We ran AM05 on Cr2NbVO8 (P2/m) and found that its calculated band-gap energy is 0.0 eV.
We ran DFT (PBEsol) on MnGa2SbO8 (Cmmm, orthorhombic) (at a pressure of 10 GPa) and found that its calculated band-gap energy is 0.0 eV.
When hafnium aluminum germanide (HfAlGe) (Cmcm, orthorhombic) is calculated with HSE06 hybrid DFT, the calculated band-gap energy is 0.0 eV.
We ran HSE06 hybrid DFT on HgAl4Sb4Te (R3m) and found that its calculated band-gap energy is 1.6 eV.
We ran HSE06+D3 on ordered In0.5Ga0.5S (P3m1, trigonal) and found that its calculated band-gap energy is 2.1 eV.
We ran WC on Ag2CdSnS2Se2 (Aem2, orthorhombic) and found that its calculated band-gap energy is 0.0 eV.
When Cu4I3Cl (P-43m) (-1% biaxial strain in the (001) plane) is calculated with B3PW91 (remark: doubtful: differences from other cells or methods may come from unequal k-meshes, smearings or other settings), the calculated band-gap energy is 2.6 eV.
We ran PBE0 on C3H9BrSn (P21/m, monoclinic) and found that its calculated band-gap energy is 6.4 eV.
When yttrium scandium indium nitride (YSc3In2N6) (Amm2, orthorhombic) is calculated with AM05, the calculated band-gap energy is 0.8 eV.
When Ti3Al4 (I4/mmm) is calculated with AM05, the calculated band-gap energy is 0.0 eV.
Experiment gives unstrained MoTe2 (2H, P63/mmc) a band gap of 1.0 eV. When alpha-molybdenum ditelluride (ε_biax = +1.5% in the (11-20) plane) is calculated with HSE06 hybrid DFT, the calculated band-gap energy is 1.2 eV.
We ran evGW0@r2SCAN on C8H7NO2 (P21, monoclinic) (at a pressure of 0.5 GPa) and found that its calculated band-gap energy is 4.9 eV.
We ran HSE06 hybrid DFT on TiVCr2N4 (Pm) (remark: doubtful) and found that its calculated band-gap energy is 0.0 eV.
When SnH3Br (Pmn21, orthorhombic) is calculated with HSE06+D3(BJ), the calculated band-gap energy is 4.8 eV.
When Sc3Pd2Al4 (P-6) (on the lattice of Sc3Pd2In4) is calculated with HSE06 hybrid DFT, the calculated band-gap energy is 0.0 eV.
Measurements on Ga2PAs (alloy, F-43m) find a band gap of 2.0 eV (300 K). When CuAu-ordered Ga2PAs (P-4m2) is calculated with GW (G0W0@PBE), the calculated band-gap energy is 1.7 eV.
When BaTa2S6 (C2/m) (+2% biaxial strain in the (100) plane, other dimensions held) is calculated with HSE06 hybrid DFT, the calculated band-gap energy is 2.0 eV.
We ran HSE06 hybrid DFT on magnesium pyrosulfate (P-1, triclinic) and found that its calculated band-gap energy is 7.8 eV.
When Zr2CoNi (Amm2) is calculated with vdW-DF3-opt1, the calculated band-gap energy is 0.0 eV.
We ran HSE06 hybrid DFT on rubidium iridium sulfide (Rb4IrS4) (C2/m, monoclinic) (remark: not the ground state; doubtful) and found that its calculated band-gap energy is 0.8 eV.
We ran HSE06 hybrid DFT on ordered ZnSnAs0.5PSb0.5 (P1, triclinic) and found that its calculated band-gap energy is 0.9 eV.
When ordered GeSe0.25Te0.75 (Pm, monoclinic) (uniaxially strained by +1.6% along [100]) is calculated with HSE12s, the calculated band-gap energy is 0.4 eV.
We ran HSEsol on indium copper cobalt antimonide (In3Cu2Co2Sb3) (P3m1, trigonal) and found that its calculated band-gap energy is 0.0 eV.
We ran B1WC on SbGaF6 (R-3) and found that its calculated band-gap energy is 5.2 eV.
We ran r2SCAN meta-GGA on magnesium indium nitride (Mg2InN) (R-3m, rhombohedral) and found that its calculated band-gap energy is 0.0 eV.
When the Co-Pt-Ni compound Co3Pt2Ni (P3m1, trigonal) (same cell size and shape as Ru3Pt2Ni) is calculated with HSE06 hybrid DFT, the calculated band-gap energy is 0.0 eV.
We ran DSH on C5H4Br2OS2 (C2/c) (at 1 GPa) and found that its calculated band-gap energy is 4.5 eV.
We ran DFT-LDA on Zn3SiS2F6 (P-3m1) and found that its calculated band-gap energy is 3.1 eV.
Experimentally, unstrained MnAl3 (phase not stated) has a band gap of 0 eV (metallic, no gap). We ran MN15-L on the Mn-Al compound MnAl3 (P42/mnm, tetragonal) (ε_biax = +0.8% in the (001) plane) and found that its calculated band-gap energy is 0.0 eV.
When MgAl2GeO6 (P-3m1) (-0.8% biaxial strain in the (0001) plane) is calculated with r2SCANh, the calculated band-gap energy is 1.7 eV.
When molybdenum aluminum oxide (MoAlO2) (R-3m, rhombohedral) (at a pressure of 12 GPa) is calculated with r2SCAN meta-GGA, the calculated band-gap energy is 0.0 eV.
When CuBSSe (Cc) (+1.6% biaxial strain in the (100) plane) is calculated with DFT (PBEsol), the calculated band-gap energy is 1.3 eV.